CuSbBr4, nanosheet / HSE06 / computed direct band gap 1.919 eV
monoclinic HfTi2NiSi4 in Pm, -2% biaxial strain in the (010) plane / PBEsol / longest Ti–neighbour distance in the first coordination sphere 2.957 Å / strain perpendicular to the (010) plane 2.013 %
orthorhombic BaSrHfTiO6 in Pmmm / PBEsol / electron effective mass m* 0.61 m0
rhombohedral Al2CTe in R3m / PBEsol / lowest optical-branch frequency at the BZ center (negative for an imaginary mode) 107.8 cm⁻¹
tetragonal tungsten trioxide (WO3) in P4/nmm, +0.75% uniaxial strain along [001] / PBEsol / atomic volume 14 Å³/atom; vs expt.: unstrained WO3 (P4/nmm): volume 13.83 Å³/atom (diffraction)
CaZn3O4 in Amm2, +1% biaxial strain in the (010) plane / PBEsol / atomic volume 14 Å³/atom
wolframite-type zinc tungstate, +0.5% biaxial strain in the (001) plane / HSE06@PBE / computed electronic band gap 4.7 eV
rhombohedral Cs2TiCl3Br3 in R3m / PBEsol / low-frequency dielectric constant 8
Al2AsSb in R3m / PBE / atomic volume 27 Å³/atom
hexagonal CdZnS2 in P63mc, +2% biaxial strain in the (10-10) plane, other dimensions held / GLLB-SC / harmonic mean of the directional hole effective masses 0.522 m0
tetragonal Ca6N2PSb in P4/mmm / PET-OMat-S (machine-learned potential) / B_0 58 GPa
Ni2AuSn in Fm-3m / AM05 / density of states N(E) averaged over approximately E_F ± 0.2 eV 0.565 states/eV per atom / average Fermi velocity 6.277 10⁵ m/s
monoclinic Y3In4N7 in C2/m / PET-OMat-S (machine-learned potential) (remark: without LO-TO splitting) / top zone-centre optical mode 542 cm⁻¹
trigonal Mo2Se3Te in P3m1, +2.4% biaxial strain in the (0001) plane / PBE+D3(BJ) / E_strained − E_unstrained 14.09 meV atom⁻¹ / avg. in-plane stress (+ = tension) 4.480 GPa
trigonal CoPtCu in P3m1 / EAM (force field) / B_0 169 GPa
rhombohedral YGa3N4 in R-3m / MACE-MPA-0 (machine-learned potential) / ΔE_f -0.3 eV per atom
tetragonal Li2SrSnS4 in I-42m, -1.2% uniaxial strain along [100] / CHGNet 0.3.0 (machine-learned potential) / E_strained − E_unstrained 0.326 meV atom⁻¹ / tension-positive uniaxial stress -0.370 GPa
2H-MoTe2 in P63/mmc / optB88-vdW / electron effective mass m* 0.57 m0
monoclinic Na4AgAlSn2 in C2/m / PBEsol / shortest bond length from Ag to its first coordination sphere 2.762 Å / longest Ag–neighbour distance in the first coordination sphere 2.777 Å
trigonal Hg2Cd4Se3Te3 in P3m1 / PBEsol / atomic volume 31 Å³/atom
tetragonal tungsten trisulfide (WS3) in P4/ncc, at 6 GPa / HSE06 / computed electronic band gap 0.0 eV
rhombohedral Ru2CoNi2Si10 in R3m / SCAN (remark: doubtful: it includes the strain energy of another functional's geometry) / ΔE_f -0.4 eV per atom
marcasite-type nickel diarsenide / MACE-MPA-0 (machine-learned potential) / atomic volume 17 Å³/atom; vs expt.: volume 16.29 Å³/atom (diffraction)
InScAsCl in R3m, at 2 GPa / rev-vdW-DF2 (remark: without LO-TO splitting) / top zone-centre optical mode 372 cm⁻¹
ZrRuSi in P-62m, +3% biaxial strain in the (11-20) plane / PET-MAD-S 1.6 (machine-learned potential) / atomic volume 16 Å³/atom; vs expt.: unstrained ZrRuSi (P-62m): volume 15.78 Å³/atom (diffraction)
Pd in Fm-3m / PBEsol / density of states N(E) averaged over approximately E_F ± 0.2 eV 2.120 states/eV per atom / average Fermi velocity 2.954 10⁵ m/s / G_VRH 53.28 GPa / isotropic Young's modulus in the Voigt–Reuss–Hill (VRH) scheme 147.0 GPa / C11 245.2 GPa / C12 182.9 GPa; vs expt.: shear modulus 44.1 GPa (polycrystal, 293 K), Young's modulus 117 GPa (99.5% purity), C11 234.1 GPa (fcc, 0 K), C12 175.2 GPa (280 K)
trigonal Ba3HfTi2O9 in P-3m1 / PBEsol (remark: doubtful) / harmonic mean of the directional hole effective masses 1.170 m0
tetragonal NbMoNi4Al2 in P4/mmm, +3% shear strain between [001] and [100] / PBEsol / mean nearest-neighbour distance 2.504 Å / shortest bond length from Mo to its first coordination sphere 2.509 Å / longest Mo–neighbour distance in the first coordination sphere 2.545 Å
cubic Ca2MgOsO6 in Fm-3m / MACE-MPA-0 (machine-learned potential) (remark: without LO-TO splitting) / top zone-centre optical mode 823 cm⁻¹
MgNiClBr3, nanosheet / PBEsol / EA 5.4 eV
rhombohedral Sb4GaN5 in R3m / PET-MAD-S 1.6 (machine-learned potential) (remark: doubtful: it relaxed to a cell whose proportions differ from the given one's by over 8%; without LO-TO splitting) / top zone-centre optical mode 660 cm⁻¹
LiRu2Tl in I4/mmm / WC / magnetic moment 0.3 μB/atom